- Ni2In3 [P-3m1, No. 164], -1% biaxial strain in the (11-20) plane: BLYP near-Fermi-level density of states (DOS, window half-width ≈ 0.2 eV) 0.337 states/eV per atom
- Y2BiSbTe6 [Pm]: DD-RSH-CAM+SOC theoretical minimum direct band gap 0.511 eV
- CaC4Se4 [I41/amd, No. 141]: DFT (r2SCAN) (remark: without LO-TO splitting) highest phonon wavenumber at q = 0 (without LO–TO splitting) 2129 cm^-1
- TaAgZn2 [P4mm, No. 99]: vdW-DF2 volume per atom 17.8 Å³ per atom
- TiNi2 [Fd-3m, No. 227], +1.6% uniaxial strain along [001], other dimensions held: hybrid DFT (HSE06) near-Fermi-level density of states (DOS, window half-width ≈ 0.2 eV) 0.551 states/eV per atom, strain energy per atom 3.005 meV atom⁻¹, axial stress under uniaxial loading (tensile positive) 4.814 GPa
- scandium tantalate [Cmmm, No. 65]: HISS theoretical band-gap energy 5.10 eV
- Sr [Im-3m]: TPSS near-Fermi-level density of states (DOS, window half-width ≈ 0.2 eV) 1.576 states/eV per atom, average vF 2.681 10⁵ m/s
- ZrTi2Pd3Zn6 [Imm2, No. 44]: N12 enthalpy of formation -0.40 eV/atom
- TaAl [P21/m, No. 11]: DFT-PBEsol room-temperature resistivity 25.6 uOhm cm [experimental value: TaAl (phase not stated): resistivity 27 μΩ cm]
- GeTe3 [P4/mmm, No. 123]: SCAN volume per atom 29.2 Å³ per atom
- silver gallium selenide [R-3m, No. 166], on the lattice of AgInSe2: r²SCAN+D3(BJ) theoretical band-gap energy 0.00 eV [experimental value: unstrained AgGaSe2 (I-42d): band gap 1.83 eV (direct)]
- LaAuZn3 [I4mm]: vdW-DF2 volume per atom 22.8 Å³ per atom
- Sr2In2O5 [I-42m]: MACE-MPA-0 (machine-learned potential) volume per atom 16.8 Å³ per atom [experimental value: Sr2In2O5 (Ima2): volume 15.46 Å³/atom (diffraction)]
- MnP-type tungsten phosphide, -2% biaxial strain in the (010) plane: PET-OMat-S (machine-learned potential) frequency of the lowest Γ-point optical mode (negative values denote imaginary frequencies) 124.9 cm^-1
- Ba2AuAs [R3m, No. 160]: DFT-PBEsol compression modulus 28 GPa
- MgGa2SnN4 [I-42m, No. 121]: PET-OMat-S (machine-learned potential) frequency of the lowest Γ-point optical mode (negative values denote imaginary frequencies) 168.2 cm^-1
- Ca3Pt2Au [P4/mmm]: hybrid DFT (HSE06) near-Fermi-level density of states (DOS, window half-width ≈ 0.2 eV) 0.263 states/eV per atom
- Tl3TeCl [C2/m, No. 12]: hybrid DFT (HSE06) theoretical band-gap energy 0.87 eV
- CdAt2 [R-3m, No. 166], at 1.5 GPa: HSE06+D3 volume per atom 36.6 Å³ per atom
- Ga2AlPAs2 [Cm, No. 8]: DFT (r2SCAN) εs 11.7
- CsNaPH [P3m1, No. 156], at 2 GPa: SG4 εs 9.4
- Nb4InB2P [P-6m2, No. 187]: DFT-PBEsol frequency of the lowest Γ-point optical mode (negative values denote imaginary frequencies) 82.24 cm^-1
- Ti3Al5 [P4/mmm, No. 123], on the lattice of Ti3Pd5: DFT-PBEsol near-Fermi-level density of states (DOS, window half-width ≈ 0.2 eV) 1.297 states/eV per atom
- Cs2InBiI6 [R-3, No. 148]: DFT-PBEsol enthalpy of formation -1.10 eV/atom